At the OFR2 level, monoclinic Cr3Te2Se2 [C2/m] (in the ferromagnetic phase) shows a N(E) within ~0.4 eV of E_F of 0.307 states/eV per atom, a spin polarisation near the Fermi level of 94.71 % and a largest atomic spin magnetic moment of 3.495 μ_B.
At the DFT-PBEsol level, monoclinic WTa2Al8 [C2/m] (-1% uniaxial deformation along [001]) shows a N(E) within ~0.4 eV of E_F of 0.396 states/eV per atom, an energy difference ΔE with respect to the unstrained lattice of 0.815 meV/atom and a uniaxial stress (tension positive) of -1.725 GPa.
According to HSE06+D3(BJ), orthorhombic ReNb2WSe8 [Pmm2] (remark: doubtful: the cells may be in different spin or electronic states, so their differences needn't come from the stated change) has a N(E) within ~0.4 eV of E_F of 0.195 states/eV per atom.
According to optB86b-vdW, orthorhombic InSb [Pmna] has a N(E) within ~0.4 eV of E_F of 0.528 states/eV per atom.
According to DFT-r2SCAN, monoclinic FeCoB2 [P21/m] (P21/m ordering, 60% unlike pairs) has a N(E) within ~0.4 eV of E_F of 0.486 states/eV per atom, a spin polarisation near the Fermi level of -25.63 % and a largest atomic spin magnetic moment of 1.202 μ_B.
At the TM level, tetragonal WCr2PtC [P4/mmm] (same cell size and shape as WCr2PtN) shows a N(E) within ~0.4 eV of E_F of 0.781 states/eV per atom and a largest atomic spin magnetic moment of 1.335 μ_B.
At the DFT-r2SCAN level, rhombohedral Ca3Cu7MgZn [R-3m] (R-3m ordering, 0% unlike pairs) shows a N(E) within ~0.4 eV of E_F of 0.464 states/eV per atom and a configurational energy (R3m ordering taken as zero) of 5.246 meV/atom.
According to DFT-HSE06, Ca2LuAu7P3 [I-4m2] has a N(E) within ~0.4 eV of E_F of 0.298 states/eV per atom.
At the SCAN level, cubic YAl12 [Fm-3m] shows a N(E) within ~0.4 eV of E_F of 0.188 states/eV per atom.
At the DFT-r2SCAN level, monoclinic NbMoCu2Al4 [C2] shows a N(E) within ~0.4 eV of E_F of 0.578 states/eV per atom and a configurational energy (P-4m2 ordering taken as zero) of -4.304 meV/atom.
According to r2SCAN+SOC, monoclinic MoWCoNi2Si4 [C2] (at a pressure of 12 GPa) has a N(E) within ~0.4 eV of E_F of 0.432 states/eV per atom.
At the TM level, monoclinic Pb6S5 [C2/m] shows a N(E) within ~0.4 eV of E_F of 0.200 states/eV per atom.
At the PBEsol+D3(BJ)-ATM level, orthorhombic CsUZrTe5 [Pmma] shows a N(E) within ~0.4 eV of E_F of 0.884 states/eV per atom, a spin polarisation near the Fermi level of 69.15 % and a largest atomic spin magnetic moment of 1.785 μ_B.
According to DFT (LDA), UFe4Al8 [I4/mmm] has a N(E) within ~0.4 eV of E_F of 1.037 states/eV per atom, a spin polarisation near the Fermi level of 20.18 % and a largest atomic spin magnetic moment of 1.113 μ_B. Experimentally, it has an ordered moment of 1.08 μB (for Fe, the antiferromagnetic component of a canted Fe moment, at 4.2 K, by neutron diffraction, on a single crystal).
At the rev-vdW-DF2 level, trigonal Sc3TeS2 [P-3m1] ((0001)-plane biaxial strain: -0.75%) shows a N(E) within ~0.4 eV of E_F of 0.598 states/eV per atom, an energy difference ΔE with respect to the unstrained lattice of 0.963 meV/atom and an average in-plane stress (tensile positive) of -0.888 GPa.
According to DFT-PBEsol, SnSi7 [R-3m] (on the lattice of GeSi7) has a N(E) within ~0.4 eV of E_F of 0.164 states/eV per atom.
At the DFT-r2SCAN level, orthorhombic Sr2PdLiAs2 [Pmma] shows a N(E) within ~0.4 eV of E_F of 0.289 states/eV per atom.
At the rSCAN level, Ge5Te6 [R-3m] (+2% biaxial strain in the (0001) plane) shows a N(E) within ~0.4 eV of E_F of 0.469 states/eV per atom.
According to PBEsol+SOC, bixbyite-type Ni2O3 has a N(E) within ~0.4 eV of E_F of 0.724 states/eV per atom and a largest atomic spin magnetic moment of 0.006 μ_B.
According to DFT-PBEsol, Ag3TeSe4 [Cmmm] (-0.5% uniaxial strain along [001]) (remark: doubtful) has a N(E) within ~0.4 eV of E_F of 0.430 states/eV per atom.
At the DFT-HSE06 level, trigonal ordered Ta0.5Nb0.5Co2 [P-3m1] shows a N(E) within ~0.4 eV of E_F of 0.430 states/eV per atom, a spin polarisation near the Fermi level of 9.16 % and a largest atomic spin magnetic moment of 2.204 μ_B.
At the rSCAN level, trigonal Nb3Si5C8 [P3m1] shows a N(E) within ~0.4 eV of E_F of 0.327 states/eV per atom.
According to DFT-PBEsol, rhombohedral BaCa3Rh6Cu2 [R3m] (under uniaxial strain of -3.6% in the [0001] direction, other dimensions fixed) has a N(E) within ~0.4 eV of E_F of 0.884 states/eV per atom, an energy difference ΔE with respect to the unstrained lattice of 13.20 meV/atom and a uniaxial stress (tension positive) of -7.098 GPa.
According to AM05, Ti5TaRu6 [Cmmm] (-3% biaxial strain in the (100) plane) has a N(E) within ~0.4 eV of E_F of 0.487 states/eV per atom.
At the DFT-r2SCAN level, triclinic ordered Zr0.5Ti1.5B [P-1] ((100)-plane biaxial strain: +0.75%) shows a N(E) within ~0.4 eV of E_F of 0.704 states/eV per atom, an energy difference ΔE with respect to the unstrained lattice of 1.633 meV/atom and an average in-plane stress (tensile positive) of 2.435 GPa.
According to WC, monoclinic ordered FeSi0.25Ge0.75 [Cm] (in the ferromagnetic phase) has a N(E) within ~0.4 eV of E_F of 0.728 states/eV per atom, a spin polarisation near the Fermi level of -35.16 % and a largest atomic spin magnetic moment of 1.486 μ_B.
According to HSE06+D3(BJ), trigonal Hf3ZrSe3Te5 [P3m1] (at a pressure of 2 GPa) has a N(E) within ~0.4 eV of E_F of 0.170 states/eV per atom.
According to optB88-vdW, orthorhombic Au7Ni2In2 [Immm] has a N(E) within ~0.4 eV of E_F of 0.488 states/eV per atom.
According to TPSS, tetragonal FeIr2Zn [P4/mmm] ((001)-plane biaxial strain: +1%) has a N(E) within ~0.4 eV of E_F of 0.795 states/eV per atom and a largest atomic spin magnetic moment of 2.436 μ_B.
At the DFT-PBEsol level, trigonal Ir5Co7 [P3m1] (remark: not the ground state) shows a N(E) within ~0.4 eV of E_F of 1.216 states/eV per atom, a spin polarisation near the Fermi level of -3.75 % and a largest atomic spin magnetic moment of 1.716 μ_B.
At the DFT-PBEsol level, monoclinic Fe3CoNi8 [C2/m] shows a N(E) within ~0.4 eV of E_F of 0.845 states/eV per atom, a spin polarisation near the Fermi level of -55.37 % and a largest atomic spin magnetic moment of 2.790 μ_B.
According to DFT-HSE06, trigonal GeSn3S7Te [P3m1] has a N(E) within ~0.4 eV of E_F of 0.123 states/eV per atom.